Heusler Ga2IrLi (at 3 GPa) was studied in DFT (PBEsol), where its stiffness matrix element C44 equals 94.74 GPa and its Hill-averaged Poisson ratio equals 0.366.
AsAuBa [P6_3/mmc, No. 194] was studied in PET-OMAD-S (machine-learned potential), where its stiffness matrix element C44 equals 27.04 GPa, its Hill-averaged Poisson ratio equals 0.268, its aggregate compressional wave velocity V_P equals 3.400 km/s, its transverse acoustic velocity v_T in polycrystalline form equals 1.913 km/s and its Debye temperature from elastic wave velocities equals 212.1 K.
Within DFT (PBEsol), GaHSiSr [P3m1, No. 156] (biaxially strained by -1% in the (0001) plane) is found to have a stiffness matrix element C44 of 44.95 GPa, a strain-induced change in total energy of 2.024 meV per atom, a Hill-averaged Poisson ratio of 0.190, an aggregate compressional wave velocity V_P of 5.283 km/s, a transverse acoustic velocity v_T in polycrystalline form of 3.267 km/s and a Debye temperature from elastic wave velocities of 410.7 K.
Within DFT (PBEsol), wurtzite indium nitride (at 20 GPa) is found to have a stiffness matrix element C44 of 38.90 GPa, a Hill-averaged Poisson ratio of 0.411, an aggregate compressional wave velocity V_P of 5.970 km/s, a transverse acoustic velocity v_T in polycrystalline form of 2.317 km/s and a Debye temperature from elastic wave velocities of 326.6 K. In experiments on InN (P63mc), the C44 is 55 GPa (film, grazing-incidence inelastic x-ray scattering). In experiments on InN (P63mc) at ambient pressure, the Debye temperature is 660 K (298 K).